First-principles data

NbTi (Pmmn, no. 59) / PET-MAD-S 1.6 (machine-learned potential) / formation enthalpy 0.10 eV per atom
MnSe (P6$_3$/mmc, no. 194) / LDA / theoretical bandgap energy 0.00 eV [measured: MnSe (NaCl type, Fm-3m): band gap 2.5 eV]
ZnAg (P$\bar{6}$m2, no. 187) / GGA-PBEsol / D(E) averaged from about 0.2 eV below to about 0.2 eV above E$_F$ 0.302 states/eV per atom / mean carrier speed at the Fermi energy 11.62 10⁵ m/s / Hill shear modulus 35.58 GPa / E$_{VRH}$ 96.25 GPa / energy relative to the CsCl-type phase 11.51 meV/atom / ν$_H$ 0.353
CuLiIBr (R3m, no. 160) / GGA-PBE / formation enthalpy -0.83 eV per atom
α-NiS (P6$_3$/mmc, no. 194), [1$\bar{1}$00] axis strained uniaxially by +1% / SevenNet-l3i5 (machine-learned potential) / min. optical phonon freq. at Γ (imag. as negative) 89.24 1/cm
SnSiGe2 (R3m), +2.4% biaxial strain in the (0001) plane / GGA-PBE / volume 26.8 Å³/atom
Zn$_3$Cd$_2$MgO$_6$ (P3m1, no. 156) / MACE-MPA-0 (machine-learned potential) / Hill shear modulus 28.81 GPa / E$_{VRH}$ 79.26 GPa / elastic constant C$_{11}$ 143.9 GPa / elastic constant C$_{12}$ 83.04 GPa / elastic constant C$_{13}$ 82.88 GPa / elastic constant C$_{33}$ 174.2 GPa
Al$_2$YLaO$_6$ (I$\bar{4}$2m, no. 121) / r²SCAN / formation enthalpy -3.60 eV per atom
Sb$_2$Se$_3$ (Pnma, no. 62), (100) biaxial strain, ε = -0.75% / PBE+D3(BJ) / d$_{max}$ from Sb to its first coordination shell 3.084 Å / ε$_{zz}$ (z normal to the (100) plane) 0.735 %
ordered Mg$_{0.4}$Zn$_{0.6}$O (I$\bar{4}$m2, no. 119), P = 3 GPa / GGA-PBE / volume 12.0 Å³/atom
SnSi$_5$ (P3m1, no. 156), [0001]–[11$\bar{2}$0] shear strain: +1.2% / r²SCAN / theoretical bandgap energy 0.18 eV
Mo6C5 (C2/m) / LDA / mass per unit volume 8.795 g cm⁻³ / mean nearest-neighbour (NN) spacing 2.070 Å / unit cell dimension a 5.284 Å / b-axis length 9.180 Å / c-axis lattice parameter 5.256 Å / conventional-cell β 109.7 °
T1-phase NbNaO$_3$, (001) biaxial strain, ε = -1.5% / SevenNet-0 (machine-learned potential) / energy relative to the unstrained structure 4.398 meV/atom / average of the two in-plane principal stresses (tension taken as positive) -3.812 GPa
BiSb (R3m, no. 160) / r2SCAN+SOC (remark: doubtful: it includes the strain energy of another functional's geometry) / ΔE (vs. P4/mmm phase) -90.60 meV/atom
L10 AuCu (P4/mmm) / GGA-PBE / volume 15.0 Å³/atom [measured: volume 14.39 Å³/atom (diffraction)]
MoSSe, two-dimensional (2D) nanosheet / GGA-PBE (remark: doubtful) / work function φ 4.45 eV
NbZrSe$_2$Te$_2$ (P2/m, no. 10) / r2SCAN+SOC (remark: doubtful: it includes the strain energy of another functional's geometry) / formation enthalpy -0.94 eV per atom
MoGeSi (I4mm, no. 107) / GGA-PBE / min. optical phonon freq. at Γ (imag. as negative) 192.2 1/cm
ZrP2 (Pnma) / GGA-PBEsol / volume 16.2 Å³/atom [measured: volume 16.69 Å³/atom (diffraction)]
ordered InP$_{0.25}$As$_{0.75}$ (R3m, no. 160), (0001) biaxial strain, ε = +1.5% / PET-OMat-S (machine-learned potential) / energy relative to the unstrained structure 4.251 meV/atom / average of the two in-plane principal stresses (tension taken as positive) 1.549 GPa
β-Si3N4 (P63/m), started as P63 / LDA / theoretical bandgap energy 4.08 eV [measured: Si3N4 (amorphous): band gap 5.0 eV (stoichiometric)]
TiZrHf$_2$O$_8$ (R3m, no. 160), P = 2 GPa / r²SCAN / volume strain ε$_V$ -0.739 %
HfC (Fm-3m), on the lattice of TiC / MACE-MPA-0 (machine-learned potential) / bulk elastic modulus 543 GPa [measured: unstrained HfC (rock salt, Fm-3m): bulk modulus 243 GPa (single crystal, from measured single-crystal elastic constants)]
ordered HgSe$_{0.5}$Te$_{0.5}$ (R3m, no. 160) / Stillinger-Weber (force field) / ΔE (vs. P$\bar{4}$m2 phase) 4.98 meV/atom